First-principles data

According to DFT (r2SCAN), the (100) surface of Sr32Ge8N31H (P1) (remark: may be polar) has a surface energy γ of 0.84 J m⁻².
At the r2SCAN+U level, CaCu3O12Pt4 (No. 204) (remark: the magnetic order is undecided) shows a largest atomic magnetic moment of 0.65 μB, a magnetization of 0.17 T and an energy by which FM order is favored over the best competing order of 1 meV per magnetic atom.
At the DFT (PBEsol) level, Pt2W (No. 71) shows a formation enthalpy of -0.38 eV atom⁻¹.
At the DFT (r2SCAN) level, Ba6Os2ON6 (R-3) shows a volume of 21.8 Å³/atom.
According to DFT (r2SCAN), CsPbPt5Te2 (No. 65) has a magnetic moment per atom of 0.00 μB/atom.
At the HSEsol level, Cs8Ta7ReSi8S40 (P1) shows a volumetric mass density of 4.05 g/cc.
At the DFT (r2SCAN) level, IrRe (No. 187) shows a formation enthalpy of -0.21 eV atom⁻¹.
At the DFT (r2SCAN) level, Al2Cu3Zn (No. 164) shows a computed bandgap of 0.00 eV.
At the DFT (PBEsol) level, moganite (O2Si) (No. 15) shows a magnetic moment per atom of 0.00 μB/atom.
At the hybrid DFT (HSE06) level, CoCrO3 (No. 161) shows a computed bandgap of 2.87 eV.
At the r2SCAN+rVV10 level, Ga3Ge (No. 225) shows a formation enthalpy of 0.25 eV atom⁻¹.
At the DFT (r2SCAN) level, Au4CsSb12 (No. 204) shows a magnetic moment per atom of 0.00 μB/atom.
According to HSE06 with spin-orbit coupling, ZnBeTe2 (P-4m2) has a computed bandgap of 2.22 eV.
According to r2SCAN+rVV10, a (20-1) slab of As8BrIn23MnSe23 (No. 8) has a surface energy γ of 0.60 J m⁻².
In experiments on MgO6V2 (C2/m), the formation enthalpy is -526.19 kcal/mol, or -2.5353 eV/atom (298 K). According to DFT (r2SCAN), MgO6V2 (No. 12) has a formation enthalpy of -2.66 eV atom⁻¹.
At the DFT (r2SCAN) level, CaIrO3 (No. 12) shows a mean surface energy of the equilibrium morphology of 1.08 J m⁻², a largest {hkl} Wulff area fraction of 38 %, a Wulff shape flatness of 1.22, an equilibrium crystal shape (ECS) elongation of 1.05, a Wulff crystal sphericity of 0.87 and a formation energy ΔE_f for a 5 nm crystallite of -1.676 eV atom⁻¹.
When MnCoNiGa (F-43m) is measured, the saturation moment per atom is 1.117 μB (5 K, SQUID magnetometry). According to DFT (r2SCAN), MnCoNiGa (F-43m) has a magnetic moment per atom of 1.26 μB/atom.
At the DFT (r2SCAN) level, Ag24Ca7CuF48 (No. 35) shows a volumetric mass density of 5.07 g/cc, an energy relative to competing phases of 71 meV per atom and a cohesion energy of 3.60 eV atom⁻¹.
At the hybrid DFT (HSE06) level, IOSc (No. 176) shows a formation enthalpy of -2.60 eV atom⁻¹.
At the r2SCAN+U level, Ba3Mo2O9 (No. 167) shows a volumetric mass density of 6.01 g/cc and an energy relative to competing phases of 7 meV per atom.
According to r2SCAN+U, scaled to measurement, LiMgBN2 (I-4m2) has a Mn²⁺ emission energy (r2SCAN+U) of 2.04 eV.
At the r2SCAN+U level, CuLaNi2O12Sr2Te2 (No. 4) shows an energy by which FM order is favored over the best competing order of -15.8 meV per magnetic atom.
According to r2SCAN+rVV10, As4S7W2 (No. 146) has a magnetic moment per atom of 0.00 μB/atom.
According to DFT (r2SCAN), Co8Mn7CrS16 (P-4) has a largest atomic magnetic moment of 4.07 μB, a magnetization of 0.28 T and an energy by which FM order is favored over the best competing order of -250 meV per magnetic atom.
At the hybrid DFT (HSE06) level, B8EuF32Mg3 (No. 2) shows a computed bandgap of 4.52 eV.
According to DFT (r2SCAN), a (201) slab of SiTi (No. 198) has a surface energy γ of 1.25 J m⁻².
According to r2SCAN+rVV10, 2H-NbTe2 (P63/mmc) has a shear modulus μ of 22 GPa and a Young modulus of 53 GPa.
According to DD-r2SCANH with spin-orbit coupling, CuInSi2P4 (I-4) has a lowest direct band-to-band transition energy minus band gap in DD-r2SCANH of 0.00 eV.
According to the study of doping limits (r2SCAN+rVV10, against HSE06's band edges), ordered W0.5Mo0.5SeS (No. 156) has an n-type Fermi-level pinning position below the conduction band edge of -0.95 eV.
At the a hydrogen-like model (on r2SCAN+rVV10's band mass) level, a F atom occupying a S lattice site in spinel In2MgS4 (remark: a hydrogen-like estimate) shows a HSE06 depth of the F donor level below the CBM of 0.05 eV and a deepest defect level from the nearest band edge (HSE06) of 0.05 eV.
At the hybrid DFT (HSE06) level, AlCu3LiO6Sb (No. 149) shows a computed bandgap of 2.52 eV.
At the a fit to the RPA's screening (on r2SCAN's bands) level, Cl4SSc4Se3 (No. 6) shows an inverse screening radius of 1.25 Å⁻¹.